BaSr₅Se₂Te₄ [No. 12] | DD-PBE0 | theoretical band gap 2.8 eV
Al2BP2As [P3m1], -0.5% biaxial strain in the (0001) plane | B3LYP | theoretical band gap 2.5 eV
FeB₂ [No. 59] | DFT-PBEsol | theoretical band gap 0.0 eV
Ag₂SiTeO₆ [No. 146] | DD-RSH-CAM+SOC | theoretical band gap 4.0 eV
Pd₅SnSe₂ [No. 139], -3% biaxial strain in the (001) plane | rev-vdW-DF2 | theoretical band gap 0.0 eV
double perovskite MgLa₂GeO₆, at 5 GPa | GW (G0W0@HSE06) | theoretical band gap 6.8 eV
LaIrZn [No. 187] | r²SCAN+SOC | theoretical band gap 0.0 eV
Sr₂LaTaO₆ [No. 12] | DFT-HSE06 | theoretical band gap 5.1 eV
LiZrRuSb [F-43m] | vdW-DF-cx | theoretical band gap 1.2 eV
BVO₄ [No. 82] | HSEsol | theoretical band gap 4.7 eV
Mo₂GaC [No. 160] | rev-vdW-DF2 | theoretical band gap 0.0 eV [lab value: Mo2GaC (MAX phase, P63/mmc): band gap = 0 eV (a metal, no gap)]
Ga₅PAsSb₃ [No. 160] | PBE0 | theoretical band gap 0.6 eV
ScHfTi2O4 [P2/m], on the lattice of ScHfTi2N4 | WC | theoretical band gap 0.0 eV
NaLi₃B₂F₁₀ [No. 12], +0.5% biaxial strain in the (001) plane | GW (G0W0@HSE06) | theoretical band gap 12.5 eV
Li₂Mg₂TlGaO₆ [No. 5], -0.75% biaxial strain in the (001) plane | DFT-PBEsol | theoretical band gap 1.7 eV
gamma-MoC, -2% biaxial strain in the (0001) plane | HSE03 | theoretical band gap 0.0 eV [lab value: unstrained MoC (NaCl type, Fm-3m): band gap = 0 eV (a metal, no gap)]
Ti₂TaGe₂Si₄ [No. 21] | DFT-HSE06 | theoretical band gap 0.0 eV
HfTiS₄ [No. 164], +3.6% biaxial strain in the (0001) plane | HSE06+D3(BJ) | theoretical band gap 1.1 eV
K3NbSe4 [I-43m] | DFT (LDA) | theoretical band gap 1.6 eV
Ir₃RhP₄S₄ [No. 146] | DFT-r2SCAN | theoretical band gap 2.1 eV
rock-salt SrO, +3.6% shear strain between [001] and [110] | WC | theoretical band gap 3.1 eV [lab value: unstrained SrO (Fm-3m): band gap = 5.7 eV]
Ba₃NF₃ [No. 11] | PBEsol+D3 | theoretical band gap 1.2 eV
La₂YSnN [No. 123] | DFT-HSE06 | theoretical band gap 0.0 eV
BiP₃S₂Te₄ [No. 160] | HSE06+D3(BJ) | theoretical band gap 0.2 eV
w-BN [P63mc], +2.4% uniaxial strain along [11-20], other dimensions held | DD-r²SCANH | theoretical band gap 7.3 eV [lab value: unstrained BN (phase not stated): band gap = 6.4 eV (300 K, indirect)]
CsRbLi₂Zn₂O₄ [No. 21] | DD-r²SCANH+SOC | theoretical band gap 5.5 eV
InAl₄P₄Sb [No. 160], on the lattice of InAl4P4As | DFT-HSE06 | theoretical band gap 0.8 eV
CaZrSn₂O₇ [No. 5], on the lattice of CaZrTi2O7 | DFT-HSE06 | theoretical band gap 4.8 eV
cubic Cu₃N, -1.5% uniaxial strain along [111] | DFT-HSE06 | theoretical band gap 0.9 eV [lab value: unstrained Cu3N (Pm-3m): band gap = 1.75 eV]
CsCaP [No. 129], at 2 GPa | PBEsol+D3 | theoretical band gap 1.5 eV
Y2SeS2 [C2/c] | DD-PBE0 | theoretical band gap 2.5 eV
Bi₄S₄I₃Cl [No. 8] | r²SCAN+D3(BJ) | theoretical band gap 1.8 eV